Calculated properties

monoclinic NaAl(PO4)F in C2/c | DFT (r2SCAN) | calculated E$_g$ 6.60 eV
Ag7Zr6F31 in R-3 | DFT (r2SCAN) | calculated E$_g$ 3.28 eV
Sc4As3Te in Cmmm | DFT (r2SCAN) | calculated E$_g$ 0.00 eV
V$_2$SrSiO$_8$ in P$\bar{3}$ | DFT (r2SCAN) | calculated E$_g$ 3.53 eV
cubic perovskite cesium tin bromide | r2SCAN+rVV10 | calculated E$_g$ 0.45 eV
hydroxylborite (Mg$_3$BO$_6$H$_3$) | DFT (r2SCAN) | calculated E$_g$ 4.10 eV
TiSr$_2$O$_3$F$_2$ in P4/nmm | DFT (r2SCAN) | calculated E$_g$ 2.72 eV [measured: band gap 3.36 eV (powder, 295 K, diffuse reflectance)]
Pb$_2$BaBrF$_5$ in P4/nmm | DFT (r2SCAN) | calculated E$_g$ 3.81 eV